First-principles data

intermetallic Hf2PdAu3 in P4mm, tetragonal was studied in DFT (r2SCAN), where its lattice constant a equals 3.522 Å and its lattice constant c equals 8.668 Å.
Within r²SCAN+SOC, the (101) surface of Y5CuGa4 in P4/mmm (13.7 Å film) is found to have a theoretical band gap of 0.0 eV.
Within PET-MAD-S 1.6+D3(BJ) (machine-learned potential), the neutral point defect Ga_Al in InGa4AlAs6 (indium gallium aluminum arsenide) in Pm, monoclinic (48-atom cell, from the pure elements) is found to have a defect formation energy of 0.3 eV.
Within DFT (PBEsol), Pb substituting for In in ScIn2Hf4N7 in C2/m (1 in 4) is found to have a substitution energy of 1.5 eV.
The (001) surface of Ba2CaS3 in Immm (13.0 Å film) was studied in hybrid DFT (HSE06), where its mean distance to the nearest neighbour equals 2.957 Å, its distance between the film's outermost nuclei equals 10.72 Å and its shortest distance between two atoms equals 2.825 Å.
The point defect Zr_Hf in HfNb3V2N6 (hafnium niobium vanadium nitride) in P3m1, trigonal (1 in 4) was studied in hybrid DFT (HSE06), where its substitution energy equals -0.1 eV.
The point defect Cd_In in intermetallic Zr6PdIn in Pm-3, cubic (1 in 4) was studied in DFT (r2SCAN), where its density of states within about 0.4 eV of the Fermi level equals 1.041 states/eV per atom.
hexagonal tantalum disilicide(11-20) surface (3.2 Å film) was studied in HSEsol, where its theoretical band gap equals 0.0 eV. Experiment gives bulk TaSi2 (P6422) a band gap of 0 eV (a metal, no gap).
Within DFT (PBEsol), the point defect Co_Ru in BaFO4Ru in C2/m, monoclinic (1 in 4) is found to have a lattice constant a of 10.50 Å, a lattice constant b of 8.215 Å, a lattice constant c of 7.297 Å, a mean distance from the doped site to its 4 nearest neighbours of 1.643 Å and a change in volume per atom of -1.726 %.
CsLiSnCl6 (cesium lithium tin chloride) in P312, trigonal was studied in DFT (r2SCAN), where its volume equals 32 Å³/atom.
HfZrTi2Te8 in C2/m was studied in PET-OMat-S (machine-learned potential) (remark: doubtful: it includes the strain energy of another functional's geometry), where its energy of mixing from ZrTiTe4 and HfTiTe4 in the P2/m structure equals -0.160 meV/atom.
The point defect Mg_Pt (next to 3 Pt and 3 Te) in Pt2Te3 (platinum telluride) in C2/m, monoclinic (1 in 12) was studied in rVV10, where its substitution energy equals 0.2 eV.